Calculated properties

compound; space group; method; result; lab value
potassium scandium zirconium oxide (K3Sc3Zr2O10); Cm; r2SCAN+rVV10; "density 3.57 g cm⁻³; cohesive energy Ec 6.42 eV per atom"; -
Ag2TeO6; C2/m; r2SCAN; calculated Eg 0.00 eV; -
copper scandium sulfide (Cu3ScS3); C2/m; r2SCAN; magnetic moment per atom 0.00 μB per atom; -
magnesium manganese nitride (MgMn2N2); C2/m; r2SCAN; magnetic moment per atom 0.00 μB per atom; -
Hf5Sn2Te3Se9; Pm; r2SCAN+rVV10; "density 6.88 g cm⁻³; formation energy ΔEcp relative to the most competing phases 60 meV/atom; cohesive energy Ec 4.97 eV per atom"; -
CaCdB2O5; P1; r2SCAN; average volume per atom 11.5 A^3/atom; -
iron molybdenum chloride (FeMoCl4); I4/m; r2SCAN+U+rVV10; average volume per atom 25.5 A^3/atom; -
barium manganese indium oxide (Ba2MnInO5); Ima2; r2SCAN+U; average volume per atom 15.5 A^3/atom; -
CsBi2F7; C2/c; r2SCAN; average volume per atom 17.5 A^3/atom; -
GeS2; I-42d; r2SCAN; average volume per atom 24.2 A^3/atom; volume = 22.88 Å³/atom (diffraction)
ZnGeN2; P-4m2; r2SCAN; ΔEf -0.27 eV per atom; -
potassium sodium copper fluoride (K2NaCuF6); Fm-3m; r2SCAN; magnetic moment per atom 0.00 μB per atom; -
europium indium carbide (Eu2InC); P4/mmm; r2SCAN; ΔEf -0.38 eV per atom; -
NaB2F7; P21/m; PBE; "density 1.80 g cm⁻³; formation energy ΔEcp relative to the most competing phases -5 meV/atom; cohesive energy Ec 5.07 eV per atom"; -
potassium cobalt fluoride (K3CoF6); I4/m; r2SCAN+U; "density 2.98 g cm⁻³; formation energy ΔEcp relative to the most competing phases 6 meV/atom"; K3CoF6 (phase not stated): density = 3.11 g/cm³
MnRhPtSn intermetallic; I-4m2; r2SCAN; "density 12.45 g cm⁻³; formation energy ΔEcp relative to the most competing phases 70 meV/atom; cohesive energy Ec 4.97 eV per atom; DOS at EF 0.29 per eV per atom"; -